Computed values

TiZrBa₂O₆ in No. 123; PBEsol; theoretical energy gap 2.21 eV [experiment: TiZrBa2O6 (alloy, Pm-3m): band gap = 3.3 eV (diffuse reflectance)]
C (carbon) in No. 227, +0.75% biaxial strain parallel to (111); r2SCAN; theoretical energy gap 4.20 eV [experiment: unstrained C (diamond, Fd-3m): band gap = 5.4 eV (0 K)]
hexagonal tungsten monocarbide, shear strain of +3.6% between the [11̄00] and [112̄0] directions; WC+SOC; theoretical energy gap 0.00 eV [experiment: unstrained WC (P-6m2): band gap = 0 eV (a metal, no gap)]
ordered Ga₀.₅Al₀.₅As in No. 31; HSE03; theoretical energy gap 1.63 eV
Mg2Zn3O5 in Imm2, -2.25% biaxial strain in the (001) plane; r2SCAN+D3(BJ); theoretical energy gap 2.09 eV [experiment: Zn0.6Mg0.4O (alloy, wurtzite, P63mc): optical gap = 4.35 eV (film, 298 K, direct-gap plot, excitonic edge, barrier layer, optical transmittance)]
WSeO₆ in No. 25; r2SCAN; theoretical energy gap 0.00 eV
α-ThSi2-type strontium disilicide; r2SCAN; theoretical energy gap 0.00 eV [experiment: SrSi2 (P4132): band gap = 0.04 eV (infrared optical conductivity)]
TiSi₄C₅ in No. 160, at p = 6 GPa; r2SCAN; theoretical energy gap 1.36 eV
InZr₂C MAX phase, +2% biaxial strain parallel to (0001); r2SCAN; theoretical energy gap 0.00 eV
PbSb2O6 in P-31m, at 6 GPa; PBEsol; theoretical energy gap 1.84 eV [experiment: PbSb2O6 (P-31m): optical gap = 3.54 eV (taking the edge as indirect, at an unstated temperature, by diffuse reflectance, on a powder)]
NbOBrI, isolated sheet; HSE06@PBE; theoretical energy gap 1.80 eV
O3-NaRhO2 in R-3m, +1.5% biaxial strain in the (0001) plane; HSE06@PBE; theoretical energy gap 2.90 eV [experiment: unstrained NaRhO2 (R-3m): band gap = 1.8 eV (298 K, UV-vis diffuse reflectance)]